Computed values

Within LDA, orthorhombic Al₂AsSb (space group Pmc2₁) is found to have a theoretical smallest direct gap of 0.874 eV.

The (101̄0) face of rhombohedral Bi₂SbTe (space group R3̄m) (8.0 Å thick) was studied in PBEsol, where its work function equals 4.33 eV.

Experimentally, undoped PbS0.5Se0.5 (alloy, Fm-3m) has a band gap of 0.33 eV (300 K). A N-on-S substitution (NS) in tetragonal Pb₂SSe (space group P4mm) (substitution level 1/8) was studied in HSE06, where its theoretical widest gap near the Fermi level equals 0.566 eV and its theoretical gap between filled and empty levels equals 0.000 eV.

Within r2SCAN, a neutral Ga vacancy (VGa) in tetragonal Au₄GaSnSb₂ (space group I4/mmm) (cell size N_atoms = 32) is found to have a density of states within about 0.4 eV of the Fermi level of 0.433 states/eV per atom.

Within r2SCAN, the (100) surface of BaSrBiF2 (space group I4mm) (4.1 Å film) (remark: doubtful) is found to have a density of states within about 0.2 eV of the Fermi level of 0.414 states/eV per atom.

The (11-20) surface of CrNbCN (space group R3m) (9.2 Å film) was studied in HSE06, where its net moment equals 0.49 μB/atom.

Experimentally, Pd (fcc, Fm-3m) has a mean surface energy of 2.1 J/m². The (311) face of Pd (3.5 Å thick) was studied in r²SCAN+SOC (remark: doubtful: it includes the strain energy of another functional's geometry), where its surface energy equals 1.75 J/m2.

The (100) face of orthorhombic BaBF₅ (space group Pmn2₁) (9.9 Å thick) was studied in r²SCAN+SOC (remark: doubtful: it includes the strain energy of another functional's geometry), where its surface energy equals 0.38 J/m2.

Within PBEsol, MgPt2Al2 (space group Pmmn) is found to have a volume of 16.5 Å³/atom.

The (101̄0) face of hexagonal Sc₃CoAl₃Sn₂ (space group P6̄2m) (18.0 Å thick) was studied in vdW-DF3-opt1, where its work function equals 4.04 eV.

Within HSE06, a neutral Al vacancy (next to 8 Al and 4 Ta) in Ta2CuAl5 (space group P4/mmm) (32-atom cell) is found to have a density of states within about 0.4 eV of the Fermi level of 0.504 states/eV per atom.

Measurements on undoped In2O3 (Ia-3) find a band gap of 2.6 eV. A Be-on-In substitution (BeIn) (site 2 of 2) in bixbyite In₂O₃ (space group Ia3̄) (substitution level 1/16) was studied in PBEsol0 (remark: doubtful: the cell isn't fully relaxed), where its theoretical widest gap near the Fermi level equals 2.446 eV, its theoretical gap between filled and empty levels equals 2.446 eV, its net spin moment of the cell equals 1 μB and its largest spin moment on one atom equals 0.756 μB.

Within AM05, a S-on-As substitution (SAs) (site 1 of 2) in triclinic CaAsSe₃ (space group P1) (substitution level 1/6) (remark: doubtful: the moment doesn't fit the electron count, so bands are partly filled on this k-mesh) is found to have a net spin moment of the cell of 0.584 μB and a largest spin moment on one atom of 0.112 μB.

Within r2SCAN, orthorhombic SrPb₄S₅ (space group Immm) (remark: doubtful) is found to have a mean electron mass of 0.44 m_e.

An Ag-on-Cd substitution (AgCd) in tetragonal CdIn₂O₄ (space group I4₁/amd) (substitution level 1/4) was studied in Hartree-Fock (remark: doubtful: the run may have ended in a false, metastable or unconverged electronic or spin state), where its largest spin moment on one atom equals 0.285 μB.

Within r²SCAN+SOC, a neutral Y self-interstitial (Yᵢ) in monoclinic Y₈C₄Bi (space group C2/m) (cell size N_atoms = 26) is found to have a density of states within about 0.4 eV of the Fermi level of 0.699 states/eV per atom.